First-principles data

Within VASP (PBEsol with hybrid band edges), Li-doped CuI (10^15 cm⁻³) grown at 280 °C with an anion share of 1 is found to have a log10 of the hole concentration in cm⁻³ of 19.28, a log10 of the number of compensating elementary charges per cm³ of 17.17, a log10 concentration at the solubility limit (at./cm³) of 21.33 and a chemical-potential supersaturation of -0.695 eV.

Within our DFT code (r2SCAN, Freysoldt), AlGaN with 33% Al content doped with 10^19.5 cm⁻³ of silicon and grown at 900 °C under Δμ(N) = −1 eV is found to have a log10 of the free electron concentration in cm⁻³ of 19.37, a base-10 logarithm of the number of free and bound cation vacancies per cubic centimeter of 18.45 and a donor supersaturation Δμ of 0.530 eV.

In experiments on SnS (Pnma), the volume is 24.19 Å³/atom (diffraction). Within r²SCAN, orthorhombic tin(II) sulfide (Pnma) is found to have a V/N of 26.6 Å3/atom.

Within rev-vdW-DF2, the indium telluride InTe3 (P-3m1) is found to have a formation energy from the elements of -0.07 eV per atom.

In experiments on AlTaO4 (alumotantite, Pbcn), the density is 7.47 g/cm³. AlTaO4 (aluminium tantalate) (Cmmm) was studied in r2SCAN+rVV10, where its theoretical density equals 7.34 g/cm³, its formation energy with respect to competing phases equals 60 meV/atom and its cohesive energy equals 7.12 eV per atom.

Within r²SCAN, the sodium barium oxide Na4BaO3 (R-3m) is found to have a formation energy from the elements of -1.70 eV per atom.

Within r2SCAN+rVV10, the magnesium platinum silicide Mg2PtSi (P6_3/mmc) is found to have a formation energy from the elements of -0.65 eV per atom.

Within r2SCAN+rVV10, the cesium lutetium sulfide CsLuS2 (R-3m) is found to have a formation energy from the elements of -2.12 eV per atom.